Simulation summary

formula, space group, theory, remark, result, measured
Co₄Nb₃B₇, "Cmcm, #63", r2SCAN, -, theoretical density 7.62 g cm⁻³; energy above the lowest-energy combination of other phases 6 meV/atom; atomization energy per atom 6.37 eV atom⁻¹; total density of states (TDOS) at EF 0.37 per eV per atom, -
AlFe₂Nd, "Pmma, #51", r2SCAN, -, K0 81 GPa, -
Sn₂Te₃, "R3̄m, #166", r2SCAN+rVV10, -, magnetic moment 0.0 μB/atom, -
Na₂SnB₂O₆, "R3̄, #148", r2SCAN, -, magnetic moment 0.0 μB/atom, -
LaCd₃C₂N₄F₅, "Cm, #8", "G0W0@r2SCAN, before the exciton", -, computed G₀W₀ quasiparticle gap (excitonic effects neglected) 4.32 eV, -
MnBaF₄, "Cmc2₁, #36", r2SCAN+U, -, theoretical density 4.66 g cm⁻³; energy above the lowest-energy combination of other phases -5 meV/atom, "density 4.66 g/cm³ (single crystal, X-ray density, single-crystal X-ray diffraction)"
Co₂FeMn, "Fm3̄m, #225", "the calculation of magnetocrystalline anisotropy (cubic symmetry alone, to second order)", -, self-consistent r2SCAN magnetocrystalline anisotropy constant K 0.00 MJ/m³; magnetocrystalline anisotropy energy per magnetic site in r2SCAN with self-consistent spin-orbit coupling 0.000 meV; magnetocrystalline anisotropy field from self-consistent r2SCAN calculations 0.0 T; upper bound on (BH)_max from self-consistent r2SCAN 0 kJ/m³; self-consistent r2SCAN magnetic hardness parameter 0.00, -
TaFeMn₂O₆, "Pc, #7", r2SCAN, the magnetic order is undecided, magnetic moment 0.0 μB/atom, -
ordered ZnTe₀.₅S₀.₅, "P4̄m2, #115", HSE06+D3, -, computed minimum direct energy gap 1.95 eV; computed electronic band gap Eg with SOC included 1.71 eV; theoretical density 5.21 g cm⁻³; energy above the lowest-energy combination of other phases 62 meV/atom, ZnTe0.5S0.5 (alloy): band gap 2.36 eV
Rb2HgSnTe4, I-42m, r2SCAN, -, average volume per atom 37 Å³ per atom, "volume 35.31 Å³/atom (100 K, diffraction)"
Co₄Fe₅Ge(010) surface, "C2/m, #12", r2SCAN, -, work function φ 4.8 eV, -
IrSc₃C₄(010) surface, "C2/m, #12", r2SCAN, -, work function φ 2.0 eV, -